{"formula": "ordered Hf0.75Ti0.25", "sg": "Imm2", "xc": "r²SCAN", "5d-projected local density of states at the Fermi level per eV per hafnium atom": 0.55, "3d-projected local density of states at the Fermi level per eV per titanium atom": 0.91}
{"formula": "Te", "sg": "P63mc", "xc": "r2SCAN+rVV10 shifted to the HSE06 gap", "static refractive index n(0)": 6.54, "high-frequency dielectric constant": 42.8, "n at 589 nm": 4.24, "long-wavelength refractive-index anisotropy": 0.104, "birefringence at a wavelength of 589 nm": 0.978, "lowest photon energy with direct absorption coefficient α_dir ≥ 1 μm⁻¹ [eV]": 0.61, "expt.": "Te (P3121): size of the birefringence 1.45 (single crystal); Te (P3221): electronic permittivity 36 (along c, handbook value); Te (trigonal, P3121): refractive index 4.8 (polycrystal, extrapolated to infinite wavelength)"}
{"formula": "Rb3HgNi2F9 (rubidium mercury nickel fluoride)", "sg": "P-3m1", "xc": "r2SCAN+U", "minimum Ni–F interatomic distance [angstrom]": 2.00, "minimum Hg–F interatomic distance [angstrom]": 2.28, "minimum Rb–F interatomic distance [angstrom]": 2.95}
{"formula": "BaTa2V2O11 (barium tantalum vanadium oxide)", "sg": "R-3m", "xc": "HSE", "calculated band-gap energy [eV]": 4.11, "expt.": "band gap 2.36 eV (powder, UV-vis diffuse reflectance)"}